Computed values

* ordered RbAl0.5Ga0.5S2 [C2, #5], 1/1 SL: WC computed bandgap 2.9 eV
* GaAlSeS, sheet, two layers, turned 180°, Se over Se: HSE06+D3 computed bandgap 2.3 eV
* TaTeSe3 [Ama2, #40]: DFT-LDA computed bandgap 0.0 eV
* CsSbS2 [R3m, #160]: MN15-L computed bandgap 1.0 eV
* CuTlSe2 [I-42d]: HSE computed bandgap 0.0 eV
* Sc3InSe3S3 [R3, #146], 2/2 SL: HSE computed bandgap 1.9 eV
* SnSeS [Pc, #7], 2/2 SL: HSE computed bandgap 2.7 eV; vs expt.: SnSeS (alloy, P-3m1): band gap 1.59 eV (nanostructure, diffuse reflectance)
* Ni3GeTe2, nanosheet: rVV10 computed bandgap 0.0 eV
* Hf2CdC [Cmcm, #63]: GGA-PBEsol computed bandgap 0.0 eV
* ScRh2NiC [P4/mmm]: r²SCAN computed bandgap 0.0 eV
* scandium(III) selenide, nanosheet: N12-SX computed bandgap 2.3 eV
* 4H-zinc sulfide: HSE06@PBE computed bandgap 3.4 eV; vs expt.: band gap 3.85 eV (4H)
* Ta2Nb2FePt [Cmmm, #65], 2/2 SL: HSE computed bandgap 0.0 eV
* magnesium zirconate [R3c, #161]: optB88-vdW computed bandgap 4.7 eV
* Hf3Zr3PtPd [R-3], 2 + 2 superlattice: HSE12s computed bandgap 0.0 eV
* Na2Sr2ZnHgBi2 [P-4m2], 2 + 2 superlattice: HSE computed bandgap 0.5 eV